DFT results

Within MACE-MPA-0+D3(BJ) (machine-learned potential), rhombohedral Br2Ni in R-3m is found to have a formation energy per atom of -0.62 eV/atom. Experiment gives it a formation enthalpy of -52 kcal/mol (298 K). Within PBE, triclinic AgAl2CuS2Se2 in P1 is found to have a formation energy per atom of -0.69 eV/atom. A freestanding sheet of rhombohedral SSeW in R3m (1L) was studied in PET-MAD-S 1.6+D3(BJ) (machine-learned potential), where its formation energy per atom equals -0.73 eV/atom. tetragonal Au2Pd in I4/mmm was studied in SevenNet-0 (machine-learned potential), where its formation energy per atom equals -0.07 eV/atom. Cd2AsPSe6 in R3 was studied in r2SCAN+D3(BJ), where its formation energy per atom equals -0.36 eV/atom. antifluorite Na2Se was studied in r²SCAN, where its formation energy per atom equals -1.27 eV/atom. In the lab, it shows a formation enthalpy of -337.7 kJ/mol (single crystal, 298.15 K, average of two measurements, solution calorimetry). β-quartz O2Si was studied in r²SCAN (remark: doubtful: it includes the strain energy of another functional's geometry), where its formation energy per atom equals -3.04 eV/atom. Experimentally, O2Si (α quartz, P3121) has a formation enthalpy of -911 kJ/mol (298.15 K). Within PBEsol, orthorhombic ordered In0.625Ga0.125Al0.25P in Fmm2 is found to have a formation energy per atom of -0.31 eV/atom. cubic Bi3Fe4SbV4 in P-43m was studied in PBEsol, where its formation energy per atom equals 0.06 eV/atom. YSc2In2N5 in Immm was studied in PBE (remark: doubtful: it includes the strain energy of another functional's geometry), where its formation energy per atom equals -0.97 eV/atom. Within SevenNet-0 (machine-learned potential), orthorhombic AlLaO6Y2 in Cmc21 is found to have a formation energy per atom of -3.44 eV/atom. Within PBEsol, monoclinic Ge4O16Si2SnZr in Cm is found to have a formation energy per atom of -2.17 eV/atom. Within r²SCAN, triclinic ordered Hf0.5Zr0.5Br3Cl in P1 (remark: doubtful: it includes the strain energy of another functional's geometry) is found to have a formation energy per atom of -1.85 eV/atom. Within MACE-MPA-0 (machine-learned potential), SnSi2O6 in C222 is found to have a formation energy per atom of -2.45 eV/atom. Within PBE, a sheet of Sc4Se2TeS3 (remark: doubtful: it includes the strain energy of another functional's geometry) is found to have a formation energy per atom of -1.70 eV/atom. Zr2Si in I4/mcm was studied in PBE (remark: doubtful: it includes the strain energy of another functional's geometry), where its formation energy per atom equals -0.78 eV/atom. In the lab, Zr2Si (I4/mcm) shows a formation enthalpy of -210 kJ/mol (298 K). Within PBE, ilmenite KO3Sb is found to have a formation energy per atom of -1.64 eV/atom. HfSnSe4 in C2/m was studied in LDA (remark: doubtful: it includes the strain energy of another functional's geometry), where its formation energy per atom equals -0.77 eV/atom. Within PET-OMAD-S (machine-learned potential), monoclinic NbTe4W in Cm (remark: doubtful: it includes the strain energy of another functional's geometry) is found to have a formation energy per atom of -0.27 eV/atom. Within PET-MAD-S 1.6 (machine-learned potential), rhombohedral As2HgK4 in R-3m is found to have a formation energy per atom of -0.58 eV/atom. hexagonal CoGaHf in P-62m was studied in PBEsol, where its formation energy per atom equals -0.59 eV/atom. monoclinic CoGeNiSi in P21/m was studied in PET-OMat-S (machine-learned potential), where its formation energy per atom equals -0.38 eV/atom. trigonal C3GeSi3Sn in P3m1 was studied in SCAN (remark: doubtful: it includes the strain energy of another functional's geometry), where its formation energy per atom equals 0.40 eV/atom. monoclinic LaO14ScSi4Y2 in C2 was studied in RPBE (remark: doubtful: it includes the strain energy of another functional's geometry), where its formation energy per atom equals -3.02 eV/atom. Within MACE-MPA-0 (machine-learned potential), Na2HgO2 in I4/mmm is found to have a formation energy per atom of -1.18 eV/atom. rhombohedral GeSb2SeTe3 in R3m was studied in PET-OMat-S (machine-learned potential) (remark: doubtful: it includes the strain energy of another functional's geometry), where its formation energy per atom equals -0.12 eV/atom. Within r2SCAN+D3(BJ)-ATM, Hf3SSe5 in Cm (remark: doubtful: it includes the strain energy of another functional's geometry) is found to have a formation energy per atom of -1.60 eV/atom. HfSi in P63/mmc was studied in PW91, where its formation energy per atom equals -0.46 eV/atom. In the lab, HfSi (Pnma) shows a formation enthalpy of -34 kcal/mol (298 K, listed as formation energy). Within PET-OMat-S (machine-learned potential), a freestanding sheet of S2Se10Sn4TaV is found to have a formation energy per atom of -0.47 eV/atom. In2PSb in Pmn21 was studied in MS2 (remark: doubtful: it includes the strain energy of another functional's geometry), where its formation energy per atom equals -0.12 eV/atom. wurtzite AlSb was studied in MACE-MPA-0 (machine-learned potential), where its formation energy per atom equals -0.17 eV/atom. In experiments on AlSb (F-43m), the formation enthalpy is -50.4 kJ/mol (298 K, tabulated standard enthalpy). L12 CuNi3 was studied in PET-OMat-S (machine-learned potential), where its formation energy per atom equals 0.04 eV/atom.